{"compound": "Pd5Ag2As", "space_group": "I4/mmm", "system": "-1.5% isotropic strain within the (110) plane", "method": "r2SCAN", "(110) out-of-plane strain [%]": 2.715}
{"compound": "Ba2SrWSe6", "space_group": "C2/m", "method": "HSE06", "theoretical energy gap [eV]": 0.55}
{"compound": "Pb3Cl4Br2", "space_group": "P-3m1", "method": "rev-vdW-DF2", "average electron effective mass [mₑ]": 0.43}
{"compound": "Ni4SnSi3", "space_group": "Cmm2", "method": "r2SCAN", "lowest q = 0 optical phonon frequency ν_opt (minus sign if imaginary) [1/cm]": 46.91}
{"compound": "Li2HCl", "space_group": "R-3m", "system": "+1% isotropic strain within the (0001) plane", "method": "WC", "hole conductivity effective mass (directional harmonic mean) [mₑ]": 0.787, "total energy per atom referenced to zero strain [meV per atom]": 0.653, "⟨σ∥⟩ (tension positive) [GPa]": 0.822}
{"compound": "Sn4GeS4Se6", "space_group": "P3m1", "system": "uniaxially strained by +2.4% along [0001]", "method": "r2SCAN+D3(BJ)", "theoretical energy gap [eV]": 0.21}
{"compound": "niccolite (NiAs)", "system": "+1.5% isotropic strain within the (10-10) plane", "method": "PBEsol", "average volume per atom [Å³ per atom]": 14.1, "expt.": "unstrained NiAs (P63/mmc): volume 14.07 Å³/atom (diffraction)"}
{"compound": "Cs3TaSeTe3", "space_group": "R3m", "method": "PET-OMat-S (machine-learned potential)", "elastic stiffness c11 [GPa]": 13.04, "elastic stiffness c12 [GPa]": 6.83, "elastic stiffness c13 [GPa]": 7.33, "elastic stiffness c33 [GPa]": 17.05, "elastic stiffness c44 [GPa]": 4.48}
{"compound": "CdZnS2", "space_group": "P-4m2", "system": "+1.6% isotropic strain within the (110) plane", "method": "vdW-DF-cx", "total energy per atom referenced to zero strain [meV per atom]": 2.005, "⟨σ∥⟩ (tension positive) [GPa]": 0.886}
{"compound": "CaYAu2Sn2", "space_group": "P-3m1", "system": "on the lattice of CaYCu2Sn2", "method": "r2SCAN+D3(BJ)", "density of states within about 0.2 eV of the Fermi energy [states/eV per atom]": 0.458}
{"compound": "InYAl", "space_group": "P-62m", "method": "PET-MAD-S 1.6 (machine-learned potential)", "elastic stiffness c44 [GPa]": 41.95, "Poisson's ratio νH in the Hill approximation": 0.269, "polycrystalline longitudinal sound velocity [km s⁻¹]": 4.249, "polycrystalline shear wave velocity [km s⁻¹]": 2.388, "Debye characteristic temperature from elastic data [K]": 276.8}
{"compound": "Sr2Pd3CuBi4", "space_group": "P-4m2", "system": "uniaxially strained by -2.4% along [100]", "method": "PBEsol", "density of states within about 0.2 eV of the Fermi energy [states/eV per atom]": 0.445, "axial stress under uniaxial loading (tensile positive) [GPa]": -0.873}